PAsO4 (Pnma), biaxial ε∥ = -2%, (100) plane / LDA / average volume per atom: 11.4 A^3/atom [measured: unstrained PAsO4 (Pnma): volume 12.71 Å³/atom (diffraction)]
Mo2AlCu (Pmm2), at 8 GPa / PBE / average volume per atom: 14.2 A^3/atom
Fe2CoPdNi4 (C2/m), uniaxial [010] strain of -1.5% / MACE-MPA-0 (machine-learned potential) / average volume per atom: 11.8 A^3/atom
cubic BaSnO3 / PBE / average volume per atom: 15.1 A^3/atom [measured: volume 13.87 Å³/atom (diffraction)]
BaSrHf2O6 (P4/mmm), P4/mmm order with 67% unlike pairs / PET-OMat-S (machine-learned potential) / average volume per atom: 14.5 A^3/atom
Ni (Fm-3m), biaxial ε∥ = +2.4%, (111) plane / PBE / average volume per atom: 11.2 A^3/atom [measured: unstrained Ni (Fm-3m): volume 10.94 Å³/atom (293 K, diffraction)]
GeSi3C (R3m), biaxial ε∥ = +2.4%, (0001) plane / MACE-MPA-0 (machine-learned potential) / average volume per atom: 17.3 A^3/atom
ScBi2FeO6 (R3) / CHGNet 0.3.0 (machine-learned potential) / average volume per atom: 13.4 A^3/atom
GeSi5 (P3m1) / WC / average volume per atom: 20.5 A^3/atom
Ba2LaRuO6 (R-3) / PW91 (remark: not the ground state) / average volume per atom: 16.0 A^3/atom [measured: Ba2LaRuO6 (P-1): volume 15.59 Å³/atom (diffraction)]
Y2SiWO8 (I-4) / PET-OMat-S (machine-learned potential) / average volume per atom: 11.9 A^3/atom
Sr2ZrSnO6 (P4/mmm) / optB88-vdW+U / average volume per atom: 14.1 A^3/atom